HSE run on AgHg2GaTe4 (#121) finished: calculated E_g (direct) = 0.551 eV, hole conductivity effective mass (directional harmonic mean) = 0.152 mₑ
HSE run on Pb2GeTe3 (#71) finished: calculated E_g (direct) = 0.938 eV
r²SCAN run on TiNbMo14 (Cmmm), -1.5% uniaxial strain along [001] finished: calculated bandgap energy = 0.0 eV
optPBE-vdW run on Ni8AgAu3 (P-6m2) finished: electronic DOS in a window of about ±0.4 eV centered on the Fermi energy = 1.794 states/eV per atom, spin polarization around the Fermi energy = -47.61 %, maximum spin magnetic moment on a single atom = 0.453 μB
HSE run on LuFe2CoC (#123), using the ScFe2CoC cell parameters (remark: doubtful: a control may not isolate what it is meant to, or may not be quite as described) finished: elastic stiffness c44 = -200.0 GPa, maximum spin magnetic moment on a single atom = 2.683 μB
mBEEF run on Ca2BiNbO6 (#12) finished: hole conductivity effective mass (directional harmonic mean) = 0.512 mₑ
r²SCAN+D3(BJ) run on VS2 (Pa-3) finished: magnetic moment per atom = 1.0 μB per atom
PBEsol+DMFT run on LaTiP2 (#166) finished: maximum dynamically screened moment of a d shell in the paramagnetic state = 0.179 μB, maximum instantaneous local moment of a d shell = 1.553 μB, quasiparticle mass enhancement = 1.156
LDA run on rock-salt SnTe (#225) finished: cell volume per atom = 31 Å³ per atom [experimental value: volume 31.45 Å³/atom (diffraction)]
MACE-MPA-0 (machine-learned potential) run on Mg2PbS3 (#164) finished: cell volume per atom = 21 Å³ per atom
r²SCAN+D3(BJ) run on C3H20Cl2N2O5Pt (#2), at 0.5 GPa finished: ΔV/V = -3.084 %
rev-vdW-DF2 run on Hf2PtS4Te2 (#156) finished: cell volume per atom = 23 Å³ per atom
r²SCAN run on Lu4SnTe4 (C2/m) finished: calculated bandgap energy = 0.0 eV
PET-OMat-S (machine-learned potential) run on Ti5In4Ga (P4/mmm), -1.5% uniaxial strain along [110] finished: cell volume per atom = 18 Å³ per atom
vdW-DF-cx run on Sr2FeTaO6 (P4/mmm), +2% biaxial strain in the (001) plane finished: magnetic moment per atom = 0.4 μB per atom
PET-MAD-S 1.6 (machine-learned potential) run on WAu4 (#87), uniaxial strain ε = -1% along [100] finished: cell volume per atom = 17 Å³ per atom